Benchmark for SnCl4·5H2O (C2/c)

Density: calculated: r²SCAN+rVV10 2.38 g/cm³ | lab: 2.2 g/cm³ (monoclinic)
Volume: calculated: r²SCAN+rVV10 12.22 Å³/atom | lab: 12.80 Å³/atom (diffraction)